{"formula": "Ga5PAs3Sb", "sg": "No. 160", "case": "(11-20) slab, 8.1 Å film", "xc": "DFT (PBEsol)", "calculated minimum direct band gap [eV]": 1.220}
{"formula": "KSnFBr2", "sg": "No. 11", "case": "sheet, 2 layers", "xc": "rVV10", "calculated minimum direct band gap [eV]": 2.918}
{"formula": "potassium rhodium selenide (KRhSe2)", "sg": "No. 160", "case": "(11-20) slab, 9.6 Å film", "xc": "DFT (LDA)", "remark": "doubtful: the gap is so narrow that the bands may be crossed or inverted", "calculated minimum direct band gap [eV]": 0.128}
{"formula": "SrSeO3", "sg": "Pnma", "case": "(100) surface, 12.5 Å film", "xc": "hybrid DFT (HSE06)", "calculated minimum direct band gap [eV]": 5.309}
{"formula": "FrPbCO3F", "sg": "No. 187", "xc": "hybrid DFT (HSE06)", "calculated minimum direct band gap [eV]": 5.012, "orientationally averaged effective hole mass (harmonic average) [m_e]": 0.809}
{"formula": "rubidium strontium chloride (RbSrCl3)", "sg": "No. 62", "case": "(001) slab, 7.6 Å film", "xc": "hybrid DFT (HSE06)", "calculated minimum direct band gap [eV]": 5.810}
{"formula": "InGaN2", "sg": "Pmc21", "case": "(100) surface, 8.3 Å film", "xc": "hybrid DFT (HSE06)", "calculated minimum direct band gap [eV]": 1.688, "lab value": "In0.5Ga0.5N (alloy, wurtzite, P63mc): band gap = 1.75 eV (film, 295 K, optical absorption)"}
{"formula": "CaCl2", "case": "(101) film, about 14 Å thick, with Br for the outermost Cl", "xc": "HISS", "calculated minimum direct band gap [eV]": 6.215}